DFT results

When CoPd$_{3}$Si$_{4}$ in Pm is calculated with optB88-vdW (remark: doubtful: it includes the strain energy of another functional's geometry), the energy of formation is -0.4 eV/atom. When AlB2-type YB$_{2}$ (uniaxial ε_[11$\bar{2}$0] = -3%, ε$_{⊥}$ = 0) is calculated with PET-MAD-S 1.6 (machine-learned potential), the energy relative to the unstrained cell is 11.55 meV/atom and the uniaxial stress, positive in tension is -10.33 GPa. When Si$_{5}$GeN$_{8}$ in Pm ((001) biaxial strain, ε = +0.75%) is calculated with PBE, the mean electron mass is 0.46 m_e. We ran PBEsol on CoAg in P3m1 (spin-restricted) and found that its lattice constant a is 2.669 Å, its lattice constant c is 8.680 Å, its density is 10.35 g/cm³ and its mean distance to the nearest neighbour is 2.491 Å. When ScInN2 in Imma is calculated with PBE0+D3(BJ)-ATM (remark: doubtful: it includes the strain energy of another functional's geometry), the energy relative to the R-3m order is 14.53 meV/atom. We ran LDA on thiospinel CuTi$_{2}$S$_{4}$ in Fd$\bar{3}$m ((001) biaxial strain, ε = -1%) and found that its volume is 17 Å³/atom. Experimentally, unstrained CuTi2S4 (Fd-3m) has a volume of 17.89 Å³/atom (293 K, diffraction). We ran PBE on V2SSe3 in P-3m1 and found that its density of states within about 0.4 eV of the Fermi level is 0.415 states/eV per atom, its spin polarisation near the Fermi level is -18.00 % and its largest spin moment on one atom is 1.210 μB. We ran r²SCAN+D3(BJ) on Cd$_{2}$I$_{3}$Cl in R$\bar{3}$m (+1.6% biaxial strain in (0001), no Poisson relaxation) (remark: doubtful) and found that its hole mass (harmonic mean over directions) is 0.721 m_e. When Na4Au3 in Cmmm is calculated with PBEsol, the density of states within about 0.2 eV of the Fermi level is 0.258 states/eV per atom. When Ir$_{6}$GeAs in R$\bar{3}$m is calculated with PBEsol, the density is 18.31 g/cm³, the mean distance to the nearest neighbour is 2.514 Å, the lattice constant a is 4.321 Å, the lattice constant c is 21.89 Å and the mean distance from the Ir site to its first shell of neighbours is 2.788 Å. When HfZrGe$_{2}$O$_{8}$ in C222 is calculated with PBEsol, the mean electron mass is 0.55 m_e. We ran HSE06@PBE on Zn4S3Se in Pm and found that its theoretical smallest direct gap is 2.990 eV. When Al2AsSb in P3m1 (+1% uniaxial strain along [1-100]) is calculated with LDA, the hole mass (harmonic mean over directions) is 0.245 m_e, the energy relative to the unstrained cell is 0.693 meV/atom and the uniaxial stress, positive in tension is 0.909 GPa. When Ga$_{3}$N$_{2}$Bi in I$\bar{4}$m2 is calculated with PET-OMAD-S (machine-learned potential), the bulk modulus is 87 GPa. We ran PBE+D3 on BrF$_{3}$ in Cmc2$_{1}$ ((001) biaxial strain, ε = -0.5%) and found that its mean electron mass is 1.47 m_e. When H$_{2}$O in C222$_{1}$ is calculated with r²SCAN+D3(BJ), the energy relative to the I41/amd structure is 36.39 meV/atom.